Formula; Space group; Case; Method; Remark; Result; experimental value
MgNi3P2; C2/m; -; DFT (r2SCAN); -; "mass density 5.83 g cm⁻³; signed distance to the hull of all other phases (positive above) -1 meV atom⁻¹; energy of cohesion 4.35 eV/atom; density of states at the Fermi energy 0.43 per eV per atom"; -
MgGeSb2; I-42d; (110) surface; r²SCAN+rVV10; -; specific surface energy 0.63 J m-2; -
olivine-type Ca2SiS4; -; -; PBEsol ΔSCF, scaled to measurement; -; estimated E_abs (Ce³⁺, lowest 4f→5d) 2.79 eV; -
Zr4ON3; Cmmm; (201)-oriented surface; DFT (r2SCAN); -; specific surface energy 1.53 J m-2; -
chalcopyrite CuGaS2; -; -; DFT (r2SCAN); -; "mass density 4.41 g cm⁻³; energy of cohesion 3.87 eV/atom"; density 4.35 g/cm³ (chalcopyrite)
ScCo2Ga3; Cmcm; -; DFT (r2SCAN); -; "site magnetic moment (max.) 0.67 μ_B; spontaneous magnetization 0.00 T; abs(P(E_F)) 0.00 %; energy gain of the FM state over the most stable alternative spin configuration -5 meV per magnetic atom"; -
Ba11Sr4PdO16; I4/mmm; (103) surface; DFT (r2SCAN); may be polar; specific surface energy 0.52 J m-2; -
zinc-blende GaAs; F-43m; (110) surface; r²SCAN+rVV10; -; "semilocal ionisation potential IP = E_vac − E_V 5.12 eV; EA (semi-local DFT) 4.09 eV"; ionisation energy 5.47 eV (single crystal, (110) face, cleaved surface, photoelectric yield spectra), electron affinity 4.05 eV (single crystal, (110) face, cleaved surface)
Cu2BeSnSe4; I-4; (110) surface; DFT (r2SCAN); may be polar; specific surface energy 0.50 J m-2; -
La3Pt4In7; C2/m; (20-1)-oriented surface; r²SCAN+rVV10; -; work function Φ 3.98 eV; -
Ca2LaAg3; Cmmm; -; DFT (r2SCAN); -; volume per atom 25.8 Å3/atom; -
SrLaNi8B2; P6/mmm; -; DFT-LDA; -; formation energy -0.36 eV/atom; -